Simulation summary

| crystal | symmetry | theory | remark | net spin moment [Bohr magnetons per atom] | experiment |
|---|---|---|---|---|---|
| strontium iron technetium oxide (Sr2FeTcO6) | C2/m, #12 | DFT (r2SCAN) | - | 0.30 | - |
| sodium cadmium phosphide (NaCdP) | P6_3/mmc, #194 | DFT (r2SCAN) | - | 0.00 | - |
| Zn2SiTe4 | I-4, #82 | DFT (r2SCAN) | - | 0.00 | - |
| sphalerite ZnTe | - | r2SCANh | - | 0.00 | - |
| CuCoF6 | P321 | DFT (r2SCAN) | - | 0.00 | - |
| zirconium nickel arsenide (Zr2NiAs2) | P6_3/mmc, #194 | DFT (r2SCAN) | - | 0.00 | - |
| magnesium niobium oxide (MgNbO3) | P-1, #2 | DFT (r2SCAN) | - | 0.00 | - |
| radium actinium niobium oxide (Ra2AcNbO6) | P2_1, #4 | hybrid DFT (HSE06) | - | 0.00 | - |
| Hf2SbAs | P-4m2 | DFT (r2SCAN) | - | 0.00 | - |
| KSbF6 | P-31c | DFT (r2SCAN) | - | 0.00 | - |
| ScP2 | C2/m | DFT (r2SCAN) | - | 0.00 | - |
| Cs3Mg2ZnBi3 | Pmmn | r2SCAN+rVV10 | - | 0.00 | - |
| C15 HoAl2 | - | DFT-PBEsol | 4f moments left out | 0.00 | saturation moment per atom 3.1 μB (bulk magnetization) |
| intermetallic K17Pb2 | C2/m, #12 | DFT (r2SCAN) | - | 0.03 | - |
| scandium osmium boride (Sc2OsB2) | P4/mbm, #127 | DFT-PBE | - | 0.00 | - |
| vanadium rhenium chloride (VReCl6) | P-31m, #162 | r2SCANh | - | 0.00 | - |
| potassium strontium tantalum oxide (KSrTaO4) | Cmcm, #63 | DFT (r2SCAN) | - | 0.00 | - |
| niobium cobalt beryllium phosphide (Nb3Co3Be2P) | P-62m, #189 | DFT (r2SCAN) | - | 0.02 | - |
| cesium potassium oxide (Cs3KO2) | R-3m, #166 | DFT (r2SCAN) | - | 0.00 | - |
| Gd2SiO4Te | Pbcm, #57 | DFT (r2SCAN) | - | 0.00 | - |
| CsRb3Cl4 | Im-3m | PBE0 | - | 0.00 | - |
| intermetallic Lu2ThPt2 | R-3, #148 | DFT (r2SCAN) | - | 0.00 | - |
| cesium copper zinc selenide (CsCuZn2Se3) | P6_3/mmc, #194 | hybrid DFT (HSE06) | - | 0.00 | - |
| LiBO2 | Pmc2_1, #26 | r2SCAN+rVV10 | - | 0.00 | - |